DFT results

We ran r²SCAN on triclinic Ho<sub>4</sub>Zr<sub>3</sub>O<sub>12</sub> in No. 2 and found that its formation energy is -3.88 eV/atom.
When monoclinic CrP<sub>2</sub>O<sub>7</sub> in No. 4 is calculated with r²SCAN+U+rVV10, the formation energy is -2.27 eV/atom.
We ran r²SCAN+rVV10 on hexagonal La<sub>2</sub>Ni<sub>2</sub>Te in No. 187 and found that its formation energy is -0.85 eV/atom.
We ran r²SCAN on orthorhombic Mg<sub>2</sub>Co<sub>5</sub>B<sub>4</sub> in No. 69 and found that its formation energy is -0.19 eV/atom.
We ran r²SCANh on monoclinic SrCa<sub>7</sub>Nb<sub>16</sub>O<sub>32</sub> in No. 8 and found that its formation energy is -2.94 eV/atom.
When V2Al5Ge5 in Cmcm is calculated with r²SCAN, the formation energy is -0.15 eV/atom.
We ran r²SCAN on monoclinic La<sub>4</sub>IrO<sub>7</sub> in No. 12 and found that its formation energy is -3.15 eV/atom.
When SmCuS2 in P3m1 is calculated with HSE06, the formation energy is -1.56 eV/atom.
We ran HSE06+D3 on tetragonal Mg(AsF<sub>6</sub>)<sub>2</sub> in No. 115 and found that its formation energy is -2.36 eV/atom.
We ran HSE06+D3 on chalcopyrite AgAlSe2 in I-42d and found that its formation energy is -0.70 eV/atom.
We ran HSE06+D3 on tetragonal CdAs<sub>2</sub> in No. 98 and found that its formation energy is -0.07 eV/atom. Experimentally, CdAs2 (I4122) has a formation enthalpy of -17.5 kJ/mol (tetragonal, 298 K).
We ran r²SCAN on Mn3Zn11 in Immm and found that its formation energy is -0.03 eV/atom.
We ran r²SCAN on tetragonal NiZnAl<sub>4</sub> in No. 140 and found that its formation energy is -0.25 eV/atom.
We ran r²SCAN on tetragonal K<sub>2</sub>MgSnTe<sub>4</sub> in No. 121 and found that its formation energy is -0.92 eV/atom.
We ran r²SCAN+rVV10 on Ba3P6O6N8 in P-3 and found that its formation energy is -1.86 eV/atom.
When orthorhombic MnCo<sub>2</sub>Al<sub>8</sub> in No. 65 is calculated with r²SCAN, the formation energy is -0.17 eV/atom.
We ran r²SCAN on tetragonal Nb<sub>2</sub>Au<sub>3</sub> in No. 139 and found that its formation energy is -0.14 eV/atom.
When Ag4Cd8Pb in I4/mmm is calculated with r²SCAN, the formation energy is -0.04 eV/atom.
We ran r²SCAN+rVV10 on monoclinic CaBi<sub>2</sub> in No. 12 and found that its formation energy is -0.52 eV/atom.
We ran r²SCAN on orthorhombic Ba<sub>4</sub>Fe<sub>4</sub>O<sub>11</sub> in No. 38 and found that its formation energy is -2.26 eV/atom.
We ran r²SCAN+rVV10 on tetragonal HgTl<sub>2</sub>Sb in No. 123 and found that its formation energy is 0.05 eV/atom.
We ran r²SCAN+rVV10 on tetragonal Mn<sub>2</sub>CoB<sub>2</sub> in No. 127 and found that its formation energy is -0.42 eV/atom.
When tetragonal AgHg<sub>2</sub>BSe<sub>4</sub> in No. 82 is calculated with r²SCAN, the formation energy is -0.18 eV/atom.
We ran r²SCAN+rVV10 on BiSnSe2I in Pnma and found that its formation energy is -0.46 eV/atom.
We ran r²SCAN+rVV10 on A15 Mo<sub>3</sub>Si and found that its formation energy is -0.34 eV/atom. When Mo3Si (Pm-3n) is measured, the formation enthalpy is -125.2 kJ/mol (298 K, combustion calorimetry).
When monoclinic RbSbSe<sub>2</sub> in No. 15 is calculated with r²SCAN+rVV10, the formation energy is -0.80 eV/atom.
When Y8ZrN6 in R-3 is calculated with r²SCAN+rVV10, the formation energy is -1.58 eV/atom.
We ran r²SCAN on Ca2MoO5 in C2 and found that its formation energy is -2.81 eV/atom.
We ran r²SCAN+rVV10 on BaMg2Bi2 in P-3m1 and found that its formation energy is -0.79 eV/atom.
We ran r²SCAN+rVV10 on hexagonal MgRh<sub>6</sub>SiP<sub>3</sub> in No. 187 and found that its formation energy is -0.85 eV/atom.
When cubic Sc<sub>12</sub>Ni<sub>6</sub>Te in No. 204 is calculated with r²SCAN+rVV10, the formation energy is -0.43 eV/atom.
When monoclinic Ca<sub>3</sub>Si<sub>2</sub>O<sub>7</sub> in No. 14 is calculated with r²SCAN, the formation energy is -3.30 eV/atom. As measured, it has a formation enthalpy of -946.7 kcal/mol (rankinite, 298 K).